DFT (r2SCAN) predicts that Sr3Si2As4 (space group C2/c) has a ρ_calc of 4.21 g/cc, a decomposition energy (negative if stable) of -55 meV/atom and a cohesive energy per atom of 3.92 eV per atom.
DFT (r2SCAN) predicts that ZrTiC (space group C2/m) has an average volume per atom of 15 Å3/atom.
DFT (r2SCAN) predicts that the (11-20) surface of La5Pb3C (space group P63/mcm) has a surface energy per unit area of 0.8 J/m2.
the study of adsorption in HSE06+D4 (starting from r2SCAN's structures) gives the (130) surface of Ti3S (space group Cmcm) a ΔE_ads(OH) at the HSE06-D4 level of -2.59 eV, a HSE06+D4 adsorption energy of chlorine of -3.02 eV and a HSE06-D4 adsorption energy of Cl relative to that of OH of -0.43 eV.
DFT (r2SCAN) gives PtSbTe (space group P213) a ρ_calc of 10.26 g/cc, a decomposition energy (negative if stable) of 51 meV/atom, a cohesive energy per atom of 3.93 eV per atom and a DOS(EF) of 0.43 per eV per atom.
hybrid DFT (HSE06) gives Mg7CoV8O16 (space group P-1) a net magnetic moment μ of 0.0 μB/atom.
DFT (r2SCAN) predicts that the (111) surface of A15 Zr3Sn has an E_vac − EF of 3.6 eV.
DFT (r2SCAN) gives pyrochlore Y2Ge2O7 an average volume per atom of 11 Å3/atom. As measured, Y2Ge2O7 (P41212) has a volume of 13.02 Å³/atom (diffraction).
RPA, on RPBE's structures gives the (10-11) surface of Mo3Se4 (space group R-3) (sites: 1) an OH adsorption energy (RPA) of 0.15 eV.
r2SCAN+rVV10 gives ScSbTe3 (space group R3m) a bulk modulus B of 33 GPa.
DFT (r2SCAN) predicts that ScCoAl (space group Cmcm) has a formation enthalpy of -0.5 eV per atom.
DFT (r2SCAN) gives the (20-21) surface of UFeGa (space group P-62m) (remark: perhaps lowered by a distortion) a surface energy per unit area of 1.4 J/m2.
DFT (r2SCAN) predicts that Ba2NbO(PO4)2F (space group P1) has an average volume per atom of 17 Å3/atom.
DFT (r2SCAN) predicts that a nickel interstitial in α-Ta3Ge has a binding energy of a single interstitial Ni atom of -1.93 eV, an excess volume of the cell with one added Ni atom over the pristine cell of 12.7 Å^3 and a change in total magnetic moment of the cell on adding one Ni atom of 0.00 μ_B.
vdW-DF3-opt2 gives Ti3Te2 (space group I4/mmm) a ρ_calc of 6.17 g/cc, a decomposition energy (negative if stable) of 81 meV/atom and a DOS(EF) of 0.88 per eV per atom.
evGW0 from r2SCAN predicts that CaZn2P2 (space group P-3m1) has an evGW0 direct band gap of 2.18 eV.
DFT (r2SCAN) gives BaSb2Se4 (space group P21/c) a theoretical energy band gap of 1.4 eV.
DD-r2SCANH with spin-orbit coupling gives TiGeO4 (space group Cmmm) a theoretical energy band gap of 3.4 eV.
RPBE gives Cu7Be (space group P4/mmm) (slab: large) a RPBE-calculated adsorption energy E_ads for CO of -0.57 eV and a DFT-RPBE adsorption energy of atomic hydrogen minus that of CO of 0.61 eV.
r2SCAN+rVV10 gives Mg2NCl (space group R-3m) a ρ_calc of 2.95 g/cc, a decomposition energy (negative if stable) of -9 meV/atom and a cohesive energy per atom of 3.88 eV per atom.
DFT (r2SCAN) predicts that Nb2Mn (space group I4/mmm) has an average volume per atom of 16 Å3/atom.
r2SCANh predicts that Ba7ScTa16O48 (space group P-31m) has a formation enthalpy of -3.2 eV per atom.
r2SCAN+rVV10 predicts that a boron interstitial in MgHg2Se2S (space group Cmc21) (remark: with one Hg atom pushed out of its site, may include the filling of a band) has a binding energy of a single interstitial B atom of -2.32 eV.
r2SCAN+U gives Zn2V3O8 (space group P63mc) a bulk modulus B of 163 GPa.